crystal & symmetry & system & theory & remark & mean atomic volume [Å3/atom] & experimental value \\
\hline
IrCoSi4 & R-3m & at 1.5 GPa & DFT-PBEsol & - & 14 & - \\
In$_{3}$P$_{2}$As & Cc & - & MACE-MPA-0+D3(BJ) (machine-learned potential) & - & 27 & - \\
BiGaO$_{3}$ & C2/m & - & DFT-PBE & - & 14 & - \\
RuTaO4 & Cmmm & at 5 GPa & DFT-PBEsol & doubtful & 11 & - \\
PdPtAsI & P3m1 & - & DFT-r2SCAN & - & 21 & - \\
SiGe$_{3}$O$_{8}$ & Cmmm & - & RPBE & - & 10 & - \\
Mn & Fm-3m & - & PET-OMat-S (machine-learned potential) & - & 11 & Mn (I-43m): volume 12.20 Å³/atom (diffraction) \\
Cu$_{6}$SbAsSe$_{8}$ & Amm2 & +0.75% biaxial strain in the (001) plane & optB88-vdW & - & 24 & - \\
BaHg3 & Pm-3m & - & PBEsol+D3(BJ) & - & 28 & - \\
Si$_{7}$C$_{4}$Ge$_{3}$ & Cm & - & PBE+D3 & - & 14 & - \\
GaVAs$_{2}$I$_{2}$ & Cm & - & PBE+D3(BJ) & - & 26 & - \\
NiAgIn & P6$_{3}$/mmc & - & DFT-PBEsol & - & 16 & - \\